DFT results

crystal; space group; case; functional; remark; result; experiment
HfZrGeO₆; P3m1; -; PBEsol+U; doubtful; electron effective mass 1.05 m_0; -
pyrargyrite (silver thioantimonite); R3c; under an applied pressure of 1.5 GPa; GGA-PBE; -; calculated bandgap 0.71 eV; Ag3SbS3 (pyrargyrite, R3c) at ambient pressure: optical gap = 1.93 eV (single crystal, 300 K, synthetic crystal, absorption edge)
TaTi₂MoCN₃; P3m1; -; GGA-PBEsol; -; "DOS at the Fermi level 0.673 states/eV per atom; DOS spin polarization near EF 19.95 %; maximum spin magnetic moment on a single atom 0.263 Bohr magnetons"; -
high-temperature clinoenstatite (MgSiO3); C2/c; -; GGA-PBE; -; average volume per atom 11.1 Å^3/atom; MgSiO3 (Pbca): volume = 10.41 Å³/atom (diffraction)
HfNbO₄; Pc; -; GGA-PBEsol; -; calculated bandgap 0.00 eV; -
cubic perovskite barium stannate; -; -1% [111] uniaxial strain; PBE0@PBE; -; calculated min. direct gap 3.745 eV; unstrained BaSnO3 (cubic perovskite, Pm-3m): smallest direct gap = 3.5 eV (approximate)
pyrite-type silica; -; under an applied pressure of 8 GPa; GGA-PBE; -; "cell length a 4.451 angstrom; crystallographic density Dx 4.525 g/cm³; mean nearest-neighbour distance 1.819 angstrom"; SiO2 (low-tridymite) at ambient pressure: density = 2.26 g/cm³ (298 K)
rock salt magnesium selenide; -; +0.75% [110] uniaxial strain; HSE06@PBE; -; calculated bandgap 2.59 eV; unstrained MgSe (zinc blende, F-43m): band gap = 4.05 eV (300 K)
InAl₃N₄; P3m1; under an applied pressure of 10 GPa; GLLB-SC; -; electron effective mass 0.36 m_0; -
Zr₃Fe₃SnSi₅; Immm; -; GGA-PBE; -; maximum spin magnetic moment on a single atom 1.240 Bohr magnetons; -
HgZnS₂; P6₃mc; -; GGA-PBE; -; calculated min. direct gap 0.351 eV; -
tetragonal SrZrO3; I4/mcm; +1.6% uniaxial strain along [001]; GGA-PBE; doubtful; directionally averaged hole effective mass (harmonic mean) 2.507 m_0; -
ScAsSe2Te; -; sheet; RPBE; doubtful; conduction band minimum below the vacuum level 3.87 eV; -
CoPd₃Ni₂Si₃; I4̄m2; -; r²SCAN; -; "cell length a 3.926 angstrom; unit-cell parameter c 16.60 angstrom; crystallographic density Dx 7.528 g/cm³; mean nearest-neighbour distance 2.394 angstrom; shortest bond length from Si to its first coordination sphere 2.388 angstrom; first-shell Si bond distance (max.) 2.408 angstrom"; -
HFeO2; Pnma; -; GGA-PBE; doubtful: it includes the strain energy of another functional's geometry; E_f -1.08 eV/atom; HFeO2 (goethite (α), Pnma): formation enthalpy = -559.3 kJ/mol (298 K)
HfZrSn₂O₈; Cmm2; -; MACE-MPA-0+D3(BJ) (machine-learned potential); -; E_f -2.75 eV/atom; -
Ca₂Al₃As₃; P4mm; -; DFT-LDA; -; calculated bandgap 0.00 eV; -
Si3C5; -; sheet, -1.6% biaxial strain in its plane; HSE06@PBE; -; calculated min. direct gap 1.877 eV; -
Ta₃NbC₄; P4/mmm; -; GGA-PBE; -; E_f -0.65 eV/atom; -
PdCdP₄; Pc; -; HSEsol; -; calculated bandgap 0.73 eV; -
MnCuHg₂; P4/mmm; -; DFT-LDA; doubtful; Fermi velocity averaged over the Fermi surface 4.635 10⁵ m/s; -
BiSbTe₃; -; 2D sheet; GGA-PBE; -; ionization potential (IP) 5.22 eV; -
K2NiF4-type potassium tetrafluoromanganate(II); -; -; GGA-PBE; -; maximum spin magnetic moment on a single atom 4.387 Bohr magnetons; ordered moment = 4.54 μB (K2NiF4 type, single crystal, for Mn, 4.2 K, neutron scattering)
CsRb; P4/mmm; -; SevenNet-l3i5 (machine-learned potential); -; average volume per atom 101.8 Å^3/atom; -
ScTaO₄ (scandium tantalate); P2₁/c; in the unit cell of YTaO₄; r²SCAN; -; "mean nearest-neighbour distance 2.041 angstrom; average of the 6 shortest interatomic distances from the Sc site 2.221 angstrom"; -
Al₃P₃N₈; P6̄; under an applied pressure of 15 GPa; PET-OMAD-S (machine-learned potential); -; average volume per atom 10.1 Å^3/atom; -
PbIrPAs; P3m1; -1% biaxial strain in the (0001) plane; PET-OMat-S (machine-learned potential); -; "elastic strain energy 0.742 meV/atom; mean in-plane stress (negative in compression) -0.481 GPa"; -
Ge₄SSe₃; Pm; +2.4% [100] uniaxial strain; HSE06@PBE; -; calculated bandgap 1.61 eV; GeS0.25Se0.75 (alloy, Pnma): band gap = 1.27 eV (nanostructure, diffuse reflectance)
RuPtNi₂Si₄; Pm; -; TPSS; -; electronic density of states near the Fermi level (within about 0.2 eV) 0.356 states/eV per atom; -
Zn2SeTe; P3m1; -; DFT-LDA; -; average volume per atom 24.6 Å^3/atom; -
SnSb2Te4; -; sheet; HSE; doubtful: the step to a band edge, which was taken from another method's bands, may not hold here; ionization potential (IP) 5.10 eV; -
SiSn; P-3m1; -; GGA-PBEsol; -; "cell length a 4.150 angstrom; unit-cell parameter c 7.089 angstrom; crystallographic density Dx 4.611 g/cm³; mean nearest-neighbour distance 2.532 angstrom; shortest distance between tin and a neighbouring atom 2.590 angstrom"; -